Simulation summary

CdAt₂ [No. 166], 2D form, 2 layers | HSE06+D3 | cleaving energy 0.15 J/m^2
TiPtAg [No. 10] | DFT (PBEsol) | electronic DOS in a window of about ±0.4 eV centered on the Fermi energy 1.087 states/eV per atom | spin polarization near EF 12.77 % | highest spin moment of any atom 0.455 Bohr magnetons
BaMn₂Ge₂ [No. 139] | HSE06 hybrid DFT | electronic DOS in a window of about ±0.2 eV centered on the Fermi energy 0.315 states/eV per atom | spin polarization near EF 42.83 % | highest spin moment of any atom 3.946 Bohr magnetons; vs experimental value: ordered moment = 3.66 μB (for Mn, 2 K, neutron powder diffraction)
IrNi6Cu5 [Immm] | DFT (PBEsol) | net magnetization 0.12 Bohr magnetons per atom
HgZn₅S₄Se₂ [No. 1], neutral Hg_S center (site 1 of 4), 24-atom cell, from the pure elements | r2SCAN meta-GGA | formation enthalpy 4.56 eV
Pt₉AuCu₂ [No. 123], neutral V_Pt center (site 4 of 4), 48-atom cell | DFT (PBEsol) | electronic DOS in a window of about ±0.4 eV centered on the Fermi energy 0.930 states/eV per atom
Mn₂FeGa [No. 225] | r2SCAN meta-GGA | electronic DOS in a window of about ±0.2 eV centered on the Fermi energy 0.577 states/eV per atom | avg. Fermi velocity vF 2.843 10⁵ m/s | spin polarization near EF 20.25 % | highest spin moment of any atom 2.927 Bohr magnetons
Ac₂VAlO₆ [No. 225], Pb_Al center, 1 in 4 | r2SCAN+rVV10 (remark: doubtful: the run may have ended in a false, metastable or unconverged electronic or spin state) | electronic DOS in a window of about ±0.4 eV centered on the Fermi energy 0.312 states/eV per atom | spin polarization near EF 99.77 %
(11-20) Nb₂Co₃Zn₂ surface [No. 166], 10.5 Å film | DFT (PBEsol) | net magnetization 0.07 Bohr magnetons per atom
Hf4Ta3MoGe4 [Pm] | BEEF-vdW | heat of formation -0.55 eV per atom
(100) CaPdPtGe₂ surface [No. 129], 4.3 Å film | r2SCAN meta-GGA | mean nearest-neighbour (NN) spacing 2.557 Å | film thickness (nucleus to nucleus) 2.608 Å | smallest interatomic separation 2.458 Å
Ag₃Cu₄ [No. 139] | MACE-MPA-0 (machine-learned potential) (remark: without LO-TO splitting) | highest-frequency Γ mode without LO–TO splitting 209 cm-1
MgAlInTe4 [Ama2] | HSE06 hybrid DFT | mass per unit volume 4.687 g/cm³ | mean nearest-neighbour (NN) spacing 2.681 Å | a-axis length 8.698 Å | unit-cell edge length b 8.768 Å | lattice parameter c 12.57 Å | average distance between Al and its 4 nearest neighbours 2.665 Å
ScNb₈ [No. 139] | r2SCAN meta-GGA | electronic DOS in a window of about ±0.4 eV centered on the Fermi energy 1.305 states/eV per atom
(010) ordered W₀.₅Mo₀.₅GeSi surface [No. 38], 9.2 Å film | r2SCAN meta-GGA (remark: doubtful) | electronic DOS in a window of about ±0.2 eV centered on the Fermi energy 0.426 states/eV per atom
Fr₄OCl₂, film with its surfaces parallel to the (100) planes, about 14 Å thick (on the ordered crystal's own axes) | HISS+SOC | theoretical E_gap 1.79 eV
SrIr₆SiAs₃ [No. 187] | r2SCAN meta-GGA | electronic DOS in a window of about ±0.4 eV centered on the Fermi energy 0.388 states/eV per atom
AuCu3In [Imma], (001) surface, 12.7 Å film | r2SCAN meta-GGA | work function Φ 4.26 eV
ordered Hg₀.₅Zn₀.₅S [No. 122], Ga_Zn center, 1 in 8 | DFT (PBEsol) | theoretical largest spacing between adjacent energy levels near the Fermi level 0.494 eV | theoretical highest occupied to lowest unoccupied eigenvalue gap 0.000 eV
(10-11) hexagonal ditantalum nitride surface [No. 162], 6.7 Å film | HSE06 hybrid DFT (remark: doubtful: it includes the strain energy of another functional's geometry) | surface energy 3.12 J/m^2
Pt3Pd4Au [C2/m], neutral Pt vacancy (next to 8 Pd and 4 Pt), 32-atom cell | DFT (PBEsol) | electronic DOS in a window of about ±0.4 eV centered on the Fermi energy 1.467 states/eV per atom
YAu₂Si₂ [No. 139], Sn_Si center, 1 in 10 | LAK | electronic DOS in a window of about ±0.4 eV centered on the Fermi energy 0.227 states/eV per atom
Ca2Nb2O7 [Fd-3m], Na substituting for Ca, 1 in 8 | r2SCAN meta-GGA (remark: doubtful) | average distance from the impurity site to the 2 nearest atoms 2.352 Å
Pt3NiS8 [R-3m] | r2SCAN+rVV10 (remark: doubtful: it includes the strain energy of another functional's geometry) | heat of formation -0.46 eV per atom
CaPt₂AuO₆ [No. 12], F_O center (3-fold site), 1 in 18 | mBEEF (remark: doubtful: it includes the strain energy of another functional's geometry) | energy of substitution 0.36 eV
HfVS₂Se₂, 2D form | r2SCAN meta-GGA | electronic DOS in a window of about ±0.4 eV centered on the Fermi energy 0.362 states/eV per atom | spin polarization near EF 78.65 % | highest spin moment of any atom 1.351 Bohr magnetons
(100) Au₄InSi surface [No. 2], 8.9 Å film | DFT-LDA (remark: doubtful: the cells may differ in a second way, such as a distortion that only some of them made, so their differences needn't come from the stated change) | electronic DOS in a window of about ±0.2 eV centered on the Fermi energy 0.348 states/eV per atom
CaWO₄ (calcium tungstate) [No. 88], Ru_Ca center, 25% Ru | rev-vdW-DF2 (remark: doubtful) | theoretical largest spacing between adjacent energy levels near the Fermi level 0.637 eV
(100) Pt₂AuGa₂ surface [No. 127], 11.1 Å film | DFT-LDA (remark: doubtful: it includes the strain energy of another functional's geometry) | surface energy 1.97 J/m^2
ZrS2Br2 [C2/m], sheet, 3 layers | rVV10 | conduction band minimum below the vacuum level 4.79 eV
PdCr₂Te₄ [No. 141], Ni_Cr center, 1 in 8 | BLYP (remark: doubtful: it includes the strain energy of another functional's geometry) | energy of substitution 0.57 eV
Hf₂TiN₃ [No. 11], S_N center (next to 5 Hf and 1 Ti), 1 in 12 | r2SCAN meta-GGA | a-axis length 5.515 Å | unit-cell edge length b 3.196 Å | lattice parameter c 7.787 Å | average distance from the impurity site to the 6 nearest atoms 2.437 Å | relative change in volume per atom 4.205 %